{"compound": "GeNSr3", "space_group": "Cmcm", "method": "r²SCAN+rVV10", "magnetic moment per atom [Bohr magnetons per atom]": 0.00}
{"compound": "Nb8Pd", "space_group": "Fmmm", "method": "GGA-PBEsol", "current spin polarization P (majority minus minority) [%]": 0.0, "ħω_p,max − ħω_p,min [eV]": 3.67}
{"compound": "CsCl-type CsBr", "space_group": "Pm-3m", "method": "r²SCAN", "calculated E_g [eV]": 5.19, "measured": "band gap = 7.3 eV"}
{"compound": "CaPtBe", "space_group": "P213", "method": "r²SCAN", "density ρ [g/cc]": 7.10, "energy relative to the most stable decomposition products [meV atom⁻¹]": 82, "cohesive energy per atom [eV per atom]": 4.56, "electronic density of states at the Fermi level N(E_F) [per eV per atom]": 0.37}
{"compound": "Cl4LuNa", "space_group": "I-42m", "method": "r²SCAN+rVV10", "calculated direct gap E_g^dir [eV]": 5.56}
{"compound": "LiRhSSe", "space_group": "P3m1", "system": "carriers: holes", "method": "PBEsol, with the gap widened to HSE06's", "optical dielectric constant ε_∞ with the gap opened to match HSE06": 11.7, "static dielectric constant with the band gap corrected to the HSE06 value": 16.7}
{"compound": "Cl4O2RbRe", "space_group": "P1", "method": "r²SCAN+rVV10", "density ρ [g/cc]": 3.95, "energy relative to the most stable decomposition products [meV atom⁻¹]": 12}
{"compound": "rock salt tin selenide", "method": "r²SCAN+rVV10", "shear modulus [GPa]": 33, "modulus of elasticity in tension [GPa]": 83, "measured": "SnSe (α, Pnma): shear modulus = 16 GPa, Young's modulus = 39 GPa"}
{"compound": "HgMo3Te2Se4", "space_group": "P-6m2", "method": "r²SCAN+rVV10", "magnetic moment per atom [Bohr magnetons per atom]": 0.00}
{"compound": "copper(I) bromide (CuBr)", "space_group": "P4/nmm", "method": "r²SCAN", "static dielectric constant": 9.5, "measured": "CuBr (ZnS type, F-43m): static permittivity = 8"}
{"compound": "AlB2-type tantalum diboride", "space_group": "P6/mmm", "method": "GGA-PBEsol", "constant-volume pressure rise per kelvin at room temperature from DFT-PBEsol [MPa/K]": 5.92, "absolute value of the mean linear thermal expansion coefficient at room temperature (PBEsol) [ppm/°C]": 6.4}
{"compound": "Al3ClGe3O12Tl4", "space_group": "P-43n", "system": "temperature: 300", "method": "Boltzmann equation in r²SCAN", "directionally averaged lattice contribution to the thermal conductivity at room temperature (DFT, r2SCAN) [W/mK]": 0.92, "worst-direction phonon thermal conductivity k_ph at room temperature (Boltzmann transport, r2SCAN) [W/mK]": 0.92, "anisotropy factor κ_lat(max)/κ_lat(min) at room temperature from the BTE with the r2SCAN meta-GGA": 1.00, "average phonon broadening relative to mode frequency at room temperature from the BTE with the r2SCAN functional [%]": 5.5, "relative coherence contribution to the lattice thermal conductivity at room temperature (BTE, r2SCAN) [%]": 47}